First-principles data

Mg substituting for As in AsP (P21/m) (1 in 16) was studied in r²SCAN+D3(BJ), where its a equals 4.283 Å, its unit-cell edge length b equals 3.417 Å, its unit-cell edge length c equals 6.001 Å, its mean dopant–neighbour distance over the 3 closest atoms equals 2.633 Å and its volumetric strain based on volume per atom equals -5.205 %.
FrSeO2F (P21/m) was studied in HSE06, where its a equals 4.950 Å, its unit-cell edge length b equals 6.737 Å, its unit-cell edge length c equals 8.096 Å, its ρ equals 4.548 g/cm^3, its mean nearest-neighbor separation equals 1.993 Å and its conventional-cell β equals 107.3 degrees.
Rh replacing Mg (Rh_Mg) in antifluorite Mg2Ge (Fm-3m) (3.12% Rh substitution) was studied in r2SCAN, where its a equals 6.346 Å, its mean dopant–neighbour distance over the 4 closest atoms equals 2.683 Å and its volumetric strain based on volume per atom equals -0.987 %.
BaUO4 (Pbcm) was studied in HSE06, where its a equals 5.756 Å, its unit-cell edge length b equals 8.154 Å and its unit-cell edge length c equals 8.239 Å. As measured, it has a = 5.76, b = 8.14, c = 8.23 Å (on the paper's own axes).
Within r2SCAN, LaPdGa (P-6m2) is found to have an a of 4.469 Å and a unit-cell edge length c of 3.995 Å.
Nb replacing Hg (Nb_Hg) in stannite Cu2HgGeS4 (I-42m) (on 1 of 5 sublattice sites) was studied in r2SCAN, where its a equals 5.489 Å, its unit-cell edge length c equals 10.53 Å, its mean dopant–neighbour distance over the 4 closest atoms equals 2.405 Å and its volumetric strain based on volume per atom equals -0.292 %.
Within r2SCAN, NbAsTe (C2/m) is found to have an a of 6.493 Å, a unit-cell edge length b of 13.03 Å and a unit-cell edge length c of 3.676 Å.
N replacing O (N_O) in CaO (P63/mmc) (on 1 of 16 sublattice sites) was studied in r2SCAN (remark: doubtful: the run may have ended in a false, metastable or unconverged electronic or spin state), where its a equals 3.988 Å and its unit-cell edge length c equals 4.791 Å.